DFT results

We ran Tersoff (force field) on Ge3Si7 (space group R3m) (+0.8% biaxial strain in the (010) plane) and found that its volume is 21.0 Å³ per atom.
When HgPSe2 (space group R-3m) (at 1.5 GPa) is calculated with PBE, the volume is 21.8 Å³ per atom.
When TaWN2 (space group Pmm2, orthorhombic) ((001) in-plane biaxial strain of -0.75%) is calculated with MACE-MPA-0 (machine-learned potential), the volume is 10.2 Å³ per atom.
We ran PBE on Hf3SiO8 (space group C2/m) and found that its volume is 11.4 Å³ per atom.
Experiment gives unstrained Nb2O5 (C2/c) a volume of 11.91 Å³/atom (diffraction). We ran r²SCAN on Nb2O5 (space group P2/m) (-3% uniaxial strain along [010]) and found that its volume is 13.5 Å³ per atom.
When ZrPtSe4 (space group C2/m, monoclinic) is calculated with rev-vdW-DF2, the volume is 23.5 Å³ per atom.
We ran PBEsol on MnZrO3 (space group R-3) and found that its volume is 12.0 Å³ per atom.
We ran PET-MAD-S 1.6 (machine-learned potential) on zinc-blende AlP (space group F-43m) and found that its volume is 20.5 Å³ per atom.
We ran MACE-MPA-0 (machine-learned potential) on TaSi (space group Fm-3m, cubic) and found that its volume is 16.3 Å³ per atom.
Experiment gives LiLa4CuO8 (Cmmm) a volume of 12.96 Å³/atom (diffraction). We ran vdW-DF-cx on LiLa4CuO8 (space group Cmmm, orthorhombic) and found that its volume is 13.0 Å³ per atom.
We ran PBE on In2B2N3As (space group Cm) (at 2.5 GPa) and found that its volume is 12.7 Å³ per atom.
We ran r²SCAN on HfTa2ZrSi4 (space group Pmm2) (+3% biaxial strain in the (001) plane) and found that its volume is 17.3 Å³ per atom.
We ran PET-OMat-S (machine-learned potential) on W2MoO9 (space group P-3m1, trigonal) and found that its volume is 14.2 Å³ per atom.
As measured, PtZn (P4/mmm) has a volume of 14.40 Å³/atom (diffraction). We ran PBEsol on PtZn (space group P63/mmc, hexagonal) and found that its volume is 16.5 Å³ per atom.
When In2BAs3 (space group P3m1, trigonal) is calculated with PBE, the volume is 24.3 Å³ per atom.
When Ga3PAs2 (space group P3m1, trigonal) is calculated with GFN1-xTB (tight binding), the volume is 23.5 Å³ per atom.